When cubic double perovskite Sr2AlTaO6 is calculated with r2SCAN, the volume is 11.8 Å³ per atom.

When La16YIr15O48 (P-1) is calculated with r2SCANh, the volume is 12.8 Å³ per atom.

When TaNi13Pd2Al4 (P42/m) is calculated with r2SCAN, the volume is 11.7 Å³ per atom.

When Sb2Te3 (P21/c) is calculated with r2SCAN+rVV10, the volume is 33.8 Å³ per atom. In experiments on Sb2Te3 (R-3m), the volume is 31.24 Å³/atom (diffraction).

When Ba2AsF (Pca21) is calculated with HSE06+D3, the volume is 29.3 Å³ per atom.

We ran HSE06 on Ge3Te2O12 (P21/c) and found that its volume is 13.6 Å³ per atom.

We ran r2SCAN on LaAuN2 (P2/m) and found that its volume is 17.2 Å³ per atom.

We ran r2SCAN on Li3Fe6Ge4 (Immm) and found that its volume is 13.7 Å³ per atom.

We ran r2SCAN on Ru4SeS7 (R3) and found that its volume is 15.2 Å³ per atom.

We ran r2SCAN+D4 on V2W3O14 (P21/m) and found that its volume is 12.9 Å³ per atom.

We ran r2SCAN+U on Mg4TiV3P16O48 (P-1) and found that its volume is 12.1 Å³ per atom.

We ran r2SCAN on LiSrGaO3 (Cc) and found that its volume is 13.5 Å³ per atom.

When TiSiO4 (Cmcm) is calculated with HSE06, the volume is 10.9 Å³ per atom.

When CaCoSi (P4/nmm) is calculated with r2SCAN, the volume is 18.2 Å³ per atom.

When CsLiTi2Ir11Sb2 (P4/mmm) is calculated with r2SCAN, the volume is 18.0 Å³ per atom.

We ran r2SCAN+U on Ni3SiO5 (C2/m) and found that its volume is 9.6 Å³ per atom.

When Ti2TaMo2Ru2 (Pnma) is calculated with r2SCAN, the volume is 15.3 Å³ per atom.

We ran r2SCAN on Li5TaO5 (C2/m) and found that its volume is 9.7 Å³ per atom.

We ran r2SCAN on Sr5Mg21Ge15 (P4/m) and found that its volume is 22.5 Å³ per atom.

When Nb3C2 (Fddd) is calculated with r2SCAN, the volume is 13.1 Å³ per atom.

We ran r2SCAN on GeIr2O6 (P-421m) and found that its volume is 10.2 Å³ per atom.

We ran r2SCAN+rVV10 on KTlBr4 (I4mm) and found that its volume is 34.9 Å³ per atom.

When Zn5In4Ga4S17 (I-4) is calculated with r2SCAN+rVV10, the volume is 22.0 Å³ per atom.

We ran r2SCAN on InAl4 (P-3) and found that its volume is 18.2 Å³ per atom.

When MgPt2Sn3 (Pn-3m) is calculated with r2SCAN, the volume is 21.4 Å³ per atom.

We ran r2SCAN on Fe5CoGe6 (P2/m) and found that its volume is 14.5 Å³ per atom.

We ran r2SCAN+rVV10 on Ba2PtGe2Si (Pmm2) and found that its volume is 26.3 Å³ per atom.

When Ca4Pt (P4/nbm) is calculated with r2SCAN, the volume is 33.6 Å³ per atom.

When TiV2MoO10 (P4) is calculated with r2SCAN+U, the volume is 12.8 Å³ per atom.

When CdSnO3 (R3c) is calculated with HSE06, the volume is 12.3 Å³ per atom.

We ran PBEsol on ZrGeO4 (I41/a) and found that its volume is 10.4 Å³ per atom. Experiment gives it a volume of 10.41 Å³/atom (diffraction).

When W(AsO3)(AsO4) (C2) is calculated with r2SCANh, the volume is 14.6 Å³ per atom.